Calculated properties

- hexagonal ScMn₆Al₂Ge₄ (scandium manganese aluminum germanide) in P-6m2, No. 187, spins ferromagnetic: DFT-PBEsol volume 13 Å³/atom
- Po3AsP in P2/c: r2SCAN+D3(BJ) volume 29 Å³/atom
- monoclinic Cu₄MnSi₂S₇ in C2, No. 5: hybrid DFT (HSE06) magnetic moment 0.4 μB/atom
- MgGeO3 in Pnma, on the lattice of MgSiO3: RS-DDH calculated smallest direct gap 7.588 eV [lab value: unstrained MgGeO3 (Pbca): optical gap 5.68 eV (polycrystal, 295 K, diffuse reflectance)]